First-principles data

hexagonal Ta2NbN3 (space group P-62m), +4.5% shear strain between [1-100] and [11-20]
functional: PW91
density of states N(E) averaged over approximately EF ± 0.2 eV: 0.129 states/eV per atom

Hg4TeSe3 (space group P-43m), +1% biaxial strain in the (001) plane
functional: PET-OMat-S (machine-learned potential)
cell volume per atom: 32.5 Å^3/atom

trigonal Pb5Si3 (space group P3m1), at 2 GPa
functional: PBEsol
density of states N(E) averaged over approximately EF ± 0.2 eV: 0.466 states/eV per atom

trigonal InGa2As2Sb (space group P3m1)
functional: PBEsol
lattice parameter along the a axis: 4.218 Å
cell parameter along the c axis: 10.34 Å
volumetric mass density: 5.478 g/cm^3
mean nearest-neighbour distance: 2.537 Å
shortest As nearest-neighbour distance: 2.457 Å
longest As–X distance (X = first-shell neighbor): 2.636 Å

rhombohedral CSi4 (space group R3m)
functional: PET-OMat-S (machine-learned potential)
lowest zone-centre optic mode frequency (negative when imaginary): 84.86 1/cm

orthorhombic HPbOCl (space group Pnma)
functional: LDA
cell volume per atom: 16.1 Å^3/atom
lab value: volume = 17.33 Å³/atom (diffraction)

GaSb (space group I-4m2), -2.25% uniaxial strain along [110]
functional: RPBE
remark: without LO-TO splitting
top zone-centre optical mode: 127 1/cm
lab value: GaSb (F-43m): highest zone-centre phonon = 226 cm⁻¹ (by Raman scattering, on a bulk sample)

monoclinic YScSi2O7 (space group C2), -2% biaxial strain in the (001) plane
functional: CHGNet 0.3.0 (machine-learned potential)
cell volume per atom: 12.3 Å^3/atom

In3AsSb2 (space group P3m1)
functional: PET-OMAD-S (machine-learned potential)
C44: 17.97 GPa
Poisson's ratio (Hill): 0.301
HV (empirical estimate): 3.096 GPa
polycrystalline longitudinal sound velocity: 3.567 km s⁻¹
polycrystalline transverse sound velocity: 1.904 km s⁻¹
θD from elastic constants: 198.5 K

SnSi5C6 (space group Cm), -2% biaxial strain in the (001) plane
functional: PBE
calculated smallest valence-to-conduction band gap at the same k-point: 1.510 eV

spinel zinc indate, +2% uniaxial strain along [111], other dimensions held
functional: PBE
effective mass of electrons: 0.16 mₑ

trigonal CSi3 (space group P3m1), +2.4% uniaxial strain along [0001]
functional: Tersoff (force field)
cell volume per atom: 14.6 Å^3/atom